TaNbC$_2$ (P$\bar{6}$m2), +1.6% (0001) biaxial strain, out-of-plane dimension fixed | DFT (LDA) | density of states within about 0.2 eV of the Fermi energy: 0.430 states/eV per atom | average Fermi velocity: 6.293 10⁵ m/s | energy relative to the unstrained structure: 12.54 meV per atom | half-trace of the in-plane stress tensor (compression negative): 9.449 GPa
Pb2HfTiO6 (Pmm2) | DFT-PBEsol | min. optical phonon freq. at Γ (imag. as negative): -35.26 1/cm
Ge$_2$SiC (P3m1), +3% isotropic strain within the (0001) plane | DFT-PBE (remark: doubtful) | density of states within about 0.2 eV of the Fermi energy: 0.103 states/eV per atom
YbMg2Bi2 (P-3m1), +1.2% biaxial strain in the (0001) plane | DFT-HSE06 (remark: 4f levels left out) | calculated direct band gap: 0.749 eV [observed: unstrained YbMg2Bi2 (P-3m1): band gap = 0.2 eV (powder, thermal gap from Arrhenius fit of intrinsic resistivity)]
CoNiB (Ima2) | BLYP (remark: doubtful) | atomic volume: 9.1 Å³/atom
Pb3C2Ge (P63mc) | DFT-PBEsol | density of states within about 0.4 eV of the Fermi energy: 0.320 states/eV per atom
ZnRhP$_2$ (R3m) | DFT-PBEsol | calculated E$_{gap}$: 0.00 eV
NaLuSe$_2$ (R$\bar{3}$m) | HSE06@PBE | calculated direct band gap: 3.812 eV
TiVO4 (I-4m2), at 16 GPa | DFT-PBEsol | magnetization M: 0.14 μB/atom
InSn (Cmme) | DFT-PBE | a: 4.571 Å | unit-cell parameter b: 4.639 Å | c-axis lattice parameter: 10.54 Å | theoretical density: 6.937 g/cm^3 | average nearest-neighbour interatomic distance: 3.256 Å | shortest interatomic distance involving Sn: 3.256 Å
Ni5In4Sn3 (I4mm) | DFT-PBE | max. atomic spin moment m$_s$: 0.000 Bohr magnetons
Cu2O (Pn-3m) | DFT (LDA) | calculated E$_{gap}$: 0.46 eV [observed: band gap = 2.17 eV (cubic, 298 K)]
Sn$_4$S$_7$Se (R3m), uniaxial [1$\bar{1}$00] strain of +1.5% | DFT-PBE | energy relative to the unstrained structure: 0.987 meV per atom | uniaxial stress σ (positive in tension): 0.888 GPa
SnGeAs$_4$Se$_8$, sheet | DFT-HSE06 (remark: doubtful: the step to a band edge, which was taken from another method's bands, may not hold here) | electron affinity: 4.97 eV
BaCaAu$_2$Si$_2$ (Pmm2), uniaxial [001] strain of -3% | DFT-PBEsol (remark: doubtful) | energy relative to the unstrained structure: 6.755 meV per atom
CoAg (P2/m) | DFT-PBEsol | formation enthalpy: 0.44 eV/atom